Computed values

## TiOHCl in Pmm2, #25, Te replacing Cl, Te doping level: 25%
r2SCAN meta-GGA results
density of states within about 0.4 eV of the Fermi level: 0.287 states/eV per atom
spin polarisation near the Fermi level: 64.83 %
net spin moment of the cell: 6.322 μB
largest spin moment on one atom: 1.350 μB

## TiVC2(11-20) in R-3m, #166, 6.0 Å thick film
DFT (PBE) results
work function: 4.03 eV

## hexagonal dinickel phosphide
r2SCAN meta-GGA results
density of states within about 0.2 eV of the Fermi level: 0.554 states/eV per atom

## Lu2Pd2In(100) in P4/mbm, #127, 3.8 Å thick film
LDA (VWN) results
remark: doubtful
density of states within about 0.2 eV of the Fermi level: 0.810 states/eV per atom

## zinc-blende GaP in F-43m, (110) surface, 9.6 Å film
DFT (PBE) results
ionization potential: 5.30 eV
measured: ionisation energy = 5.98 eV (single crystal, (110) face, 1x1 surface)

## BiSbI6 in P312, #149, two-dimensional (2D) nanosheet, 1 ML
DFT-LDA results
electron affinity: 4.24 eV

## stishovite (silicon(IV) oxide) in P42/mnm, #136, (100)-oriented surface, 12.7 Å thick film
GLLB-SC results
calculated band gap: 8.12 eV
measured: bulk SiO2 (P42/mnm): optical gap = 8.75 eV (single crystal, 290 K, optical absorption threshold)

## bcc molybdenum, substitutional Ta impurity, on 1 of 32 sublattice sites
DFT (PBE) results
lattice constant a: 3.166 Å
mean distance from the doped site to its 8 nearest neighbours: 2.764 Å
change in volume per atom: 0.416 %

## ordered In0.5Ga0.5S in R3m, #160, two-dimensional (2D) nanosheet, number of layers: 4
PBE+D3(BJ) results
remark: doubtful
ionization potential: 6.28 eV

## SrRu2As2 in I4/mmm, #139
r2SCAN meta-GGA results
energy of formation: -0.78 eV per atom

## Ga3N2P in P63mc, C substituting for N (site 1 of 2), 25% C
DFT (PBE) results
density of states within about 0.4 eV of the Fermi level: 0.133 states/eV per atom

## SiCO4, (010) film, about 8 Å thick (on the ordered crystal's own axes)
MS2 results
electron affinity: 2.56 eV

## Al3GaP3As in Amm2, #38
DFT (PBEsol) results
remark: doubtful
mean electronic relative permittivity: 9.281
long-wavelength refractive index (mean over directions): 3.046

## YNi5 in P6/mmm
DFT (PBEsol) results
lattice constant a: 4.808 Å
lattice constant c: 3.899 Å
density: 8.135 g/cm³
mean distance to the nearest neighbour: 2.457 Å
mean distance from Ni to its 6 nearest neighbours: 2.395 Å
measured: a = 4.867, c = 3.973 Å (D2d), density = 7.76 g/cm³ (CaCu5 type, X-ray density from lattice constants)

## ordered TiSi0.5Ge0.5 in Pmmm, #47, neutral Ti vacancy (site 1 of 2), 32-atom simulation cell, with respect to the elemental phases
DFT (PBE) results
defect formation energy: 1.88 eV

## ordered Sn0.5Si0.5O2(100) in Pmn21, #31, 8.9 Å thick film
DFT (PBE) results
remark: doubtful: it includes the strain energy of another functional's geometry
surface energy: 1.05 J/m²